DFT results

YSbSe3 [R-3]; r2SCAN+rVV10; ΔE_f: -1.15 eV atom⁻¹
SrCd(OH)2Cl2 [P3m1]; r2SCAN+rVV10; ΔE_f: -1.83 eV atom⁻¹
SrLa2SbN [P4/mmm]; r2SCAN+rVV10; ΔE_f: -1.20 eV atom⁻¹
Fe3Ni2Rh [Cmmm]; r2SCAN; ΔE_f: -0.09 eV atom⁻¹
L12 PuPd3; r2SCAN; ΔE_f: -0.71 eV atom⁻¹
Ca3Pd4Ge4 [I-43m]; r2SCAN; ΔE_f: -0.70 eV atom⁻¹
Zr2TiZnN [P4/mmm]; r2SCAN; ΔE_f: -0.95 eV atom⁻¹
La5Pt6In11 [Cmmm]; r2SCAN; ΔE_f: -0.89 eV atom⁻¹
YGeF7 [P21/c]; r2SCAN; ΔE_f: -3.49 eV atom⁻¹
Co6OF11 [P1]; r2SCAN+U; ΔE_f: -2.23 eV atom⁻¹
Tb2O2S [P-3m1]; r2SCAN; ΔE_f: -3.54 eV atom⁻¹ [experiment: formation enthalpy -1763 kJ/mol (powder, average of compiled experimental values)]
CaRhAsF [P4/nmm]; r2SCAN; ΔE_f: -2.14 eV atom⁻¹
Sc3Pd4 [R-3]; r2SCAN; ΔE_f: -0.92 eV atom⁻¹
LaCrSnO6 [P-31c]; r2SCAN+U; ΔE_f: -2.34 eV atom⁻¹
KAgTe [P63/mmc]; r2SCAN+rVV10; ΔE_f: -0.74 eV atom⁻¹
PdInBi3 [C2/m]; r2SCAN+rVV10; ΔE_f: -0.08 eV atom⁻¹
CaRh2Ga2 [P4/nmm]; r2SCAN; ΔE_f: -0.76 eV atom⁻¹
RbUSe2F [P21/m]; r2SCAN+rVV10; ΔE_f: -2.21 eV atom⁻¹
Pt2RhAl [Cmmm]; r2SCAN; ΔE_f: -0.61 eV atom⁻¹
V3CP [Pnma]; r2SCAN; ΔE_f: -0.79 eV atom⁻¹
K6HgO2 [P-31m]; r2SCAN+rVV10; ΔE_f: -0.79 eV atom⁻¹
C5H7I3N2 [P-1]; r2SCAN+rVV10; ΔE_f: -0.14 eV atom⁻¹
ZnFe3(P2O7)2 [P21/c]; r2SCAN+U; ΔE_f: -2.19 eV atom⁻¹
AsTe2 [Pnma]; r2SCAN+rVV10; ΔE_f: 0.09 eV atom⁻¹